In the lab, BaZrO3 (Pm-3m) shows a Poisson's ratio of 0.237 (polycrystal, 96% dense, 298 K) and a Debye temperature of 544 K (from elastic constants, ultrasonic pulse echo). According to rigid-ion Morse (force field), cubic BaZrO3 (Pm-3m) (started as Amm2) has a Poisson's ratio from the Hill-averaged bulk and shear moduli of 0.258, a polycrystalline P-wave velocity of 7.170 km/s, a polycrystalline transverse sound velocity of 4.096 km/s and a θD from the mean sound velocity of 552.2 K.
According to DFT (LDA), tetragonal ordered Mg0.75Zn0.25O (P4/mmm, tetragonal) (remark: doubtful) has a Poisson's ratio from the Hill-averaged bulk and shear moduli of 0.226 and a polycrystalline P-wave velocity of 8.537 km/s.
In experiments on unstrained HfC (NaCl type, Fm-3m), the Poisson's ratio is 0.166 (298 K, sample density 11.94 g/cm3, not fully dense) and the Debye temperature is 552 K (from elastic constants). According to WC, cubic HfC (hafnium carbide) (Fm-3m, cubic) (fixed TiC cell) has a Poisson's ratio from the Hill-averaged bulk and shear moduli of 0.272, a polycrystalline P-wave velocity of 7.659 km/s, a polycrystalline transverse sound velocity of 4.285 km/s and a θD from the mean sound velocity of 659.5 K.
According to DFT-PBEsol, c-sodium tetraselenophosphate has a Poisson's ratio from the Hill-averaged bulk and shear moduli of 0.357, a polycrystalline P-wave velocity of 3.046 km/s, a polycrystalline transverse sound velocity of 1.437 km/s and a θD from the mean sound velocity of 167.7 K.
Measurements on SrHfO3 (orthorhombic perovskite, Pnma) at ambient pressure find a longitudinal speed of sound of 6118 m/s (ceramic, 298 K, 91% dense, ultrasonic pulse-echo), a transverse speed of sound of 3531 m/s (ceramic, 298 K, 91% dense, ultrasonic pulse-echo) and a Debye temperature of 490 K (ceramic, from elastic constants, 91% dense, ultrasonic pulse-echo). At the rVV10 level, cubic SrHfO3 (Pm-3m) (at 4.5 GPa) shows a Poisson's ratio from the Hill-averaged bulk and shear moduli of 0.260, a polycrystalline P-wave velocity of 6.550 km/s, a polycrystalline transverse sound velocity of 3.730 km/s and a θD from the mean sound velocity of 512.0 K.
According to DFT-PBE, full-Heusler AlFe2Nb (Fm-3m, cubic) has a Poisson's ratio from the Hill-averaged bulk and shear moduli of 0.249, a polycrystalline P-wave velocity of 7.164 km/s, a polycrystalline transverse sound velocity of 4.141 km/s and a θD from the mean sound velocity of 583.6 K.
According to DFT-PBE, Cu3Au-type Cu3Pt (fixed PtNi3 cell) has a Poisson's ratio from the Hill-averaged bulk and shear moduli of 0.359, a polycrystalline P-wave velocity of 4.943 km/s, a polycrystalline transverse sound velocity of 2.315 km/s and a θD from the mean sound velocity of 337.0 K.
At the DFT-PBEsol level, cubic Na-Cu compound NaCu2 (Fd-3m, cubic) (fixed NaPt2 cell) shows a Poisson's ratio from the Hill-averaged bulk and shear moduli of 0.197, a polycrystalline P-wave velocity of 3.671 km/s, a polycrystalline transverse sound velocity of 2.254 km/s and a θD from the mean sound velocity of 285.7 K.